Calculated properties

crystal, symmetry, case, measured, theory, remark, result
6H-silicon carbide, -, under 5 GPa pressure, "SiC (cubic, F-43m) at ambient pressure: smallest direct gap 6.0 eV (300 K)", HSE06, -, calculated lowest direct bandgap 4.159 eV
Ti2NiAl9, P-1, -, -, PET-OMat-S (machine-learned potential), -, θD^el 480.7 K
ordered Ge0.5Si0.5O2, I41md, -2% strain applied along the [110] axis, -, r²SCAN, -, "lowest zone-centre optic mode frequency (negative when imaginary) 203.1 cm^-1; directionally averaged lattice thermal conductivity κL at 300 K 34.84 W/m·K; κL (⊥ c, 300 K) 31.16 W/m·K; c-axis component of the lattice thermal conductivity tensor at 300 K 42.18 W/m·K; mean phonon thermal conductivity κph at 300 K, excluding phonon-isotope scattering 36.23 W/m·K"
ordered Sc0.625Ga0.375N, R-3m, -, -, PBEsol, -, bulk elastic modulus 217 GPa
Ru4Zr3Ge, Im-3m, -, -, rev-vdW-DF2, -, formation energy -0.60 eV/atom
quicklime, P63/mmc, -, CaO (Fm-3m): highest zone-centre phonon 311 cm⁻¹, PBEsol, without LO-TO splitting, top zone-centre optical mode 522 cm^-1
ReNi8, I4/mmm, -, -, r2SCAN+rVV10, -, volume per atom 10.7 Å^3/atom
MgCu5, Cmmm, -, -, MACE-MPA-0 (machine-learned potential), -, Voigt–Reuss–Hill shear modulus 41.28 GPa; VRH-averaged elastic modulus E 109.7 GPa; Poisson's ratio from the Hill-averaged bulk and shear moduli 0.329; vL (polycrystal) 4.710 km/s; transverse acoustic velocity vT in polycrystalline form 2.376 km/s; θD^el 337.8 K
ordered Mg0.75Zn0.25O, R-3m, -, -, r²SCAN, -, a-axis length 2.983 Å; length of lattice vector c 29.18 Å; D_calc 4.482 g/cm^3; avg. NN distance rNN 2.100 Å; minimum distance from O to its nearest neighbors 2.089 Å; longest center-to-vertex distance in the O coordination polyhedron 2.136 Å
SrAu5, P6/mmm, -, -, r²SCAN, -, unscreened plasma energy averaged over polarisation directions 6.264 eV; free-carrier plasma energy in the ab plane 5.093 eV; free-carrier plasma energy in the c direction 8.115 eV; ρ0λ averaged over transport directions 12.77 10⁻¹⁶ Ω m²; in-plane ρλ product 17.07 10⁻¹⁶ Ω m²; ρλ figure of merit for c-axis transport 8.491 10⁻¹⁶ Ω m²
Ti2WSi6, C222, -, -, r²SCAN, without LO-TO splitting, top zone-centre optical mode 422 cm^-1
ordered Hg0.2Zn0.8Se0.6Te0.4, Imm2, -, -, Stillinger-Weber (force field), -, volume per atom 26.0 Å^3/atom
RbCsTe, P4/nmm, -, -, r²SCAN, -, orientationally averaged effective hole mass (harmonic average) 1.655 m0
germanium disulfide, Fdd2, -, -, r²SCAN, without LO-TO splitting, top zone-centre optical mode 434 cm^-1
ordered Ta0.5Nb0.5WC, Pm, -, -, PBEsol, -, bulk elastic modulus 291 GPa
Al2PBi, I-42d, -1.5% uniaxial strain along [001], -, r²SCAN, -, "E_strained − E_unstrained 1.147 meV/atom; σ (uniaxial, tension positive) -0.945 GPa"
Cu2Al3, P-3m1, -, -, OFR2, -, mean density of states in a window of roughly ±0.4 eV centred on EF 0.241 states/eV per atom
Ta3Pd2Zn, P4mm, -, -, MACE-MPA-0 (machine-learned potential), -, volume per atom 16.3 Å^3/atom
phosphorus trifluoride, Ama2, under 0.5 GPa pressure, -, HSE06+D3(BJ), -, volume per atom 17.1 Å^3/atom
Ba2AuCuAl6, R-3m, -, -, HISS, -, mean density of states in a window of roughly ±0.2 eV centred on EF 0.273 states/eV per atom
CaPdLiZn, R3m, -, -, SOGGA, -, volume per atom 19.7 Å^3/atom
ordered Mg0.25Hg0.125Zn0.625Te, P3m1, -, -, PBEsol+D3(BJ), -, calculated lowest direct bandgap 0.883 eV
Sc3C2, P-3m1, at 5 GPa, -, LDA, -, mean density of states in a window of roughly ±0.2 eV centred on EF 0.761 states/eV per atom
Cr2InB2, Cmmm, -, -, r2SCAN+rVV10, -, mean density of states in a window of roughly ±0.2 eV centred on EF 0.711 states/eV per atom
CaSrZnN2, I4mm, -, -, r²SCAN, -, volume per atom 17.7 Å^3/atom
PtCo2NiGe2, Pmm2, -, -, PBEsol+SOC, -, magnetic moment 0.22 μB/atom
La3BiO6, R-3, -, -, PBEsol, -, static dielectric constant κ 30.5
BaLi2Se2, I4/mmm, -, -, PET-OMAD-S (machine-learned potential), without LO-TO splitting, top zone-centre optical mode 388 cm^-1
CoMn, Pm-3m, -, -, LDA, -, magnetic moment 1.99 μB/atom
Cd3SSe2, Cc, -, -, optB88-vdW, -, formation energy -0.68 eV/atom
Pb2ZnO2BrCl, Cm, -, -, rVV10+U, -, volume per atom 21.5 Å^3/atom
Cr2Pd, P4/nmm, under 2 GPa pressure, -, HSE12s, -, mean density of states in a window of roughly ±0.2 eV centred on EF 0.516 states/eV per atom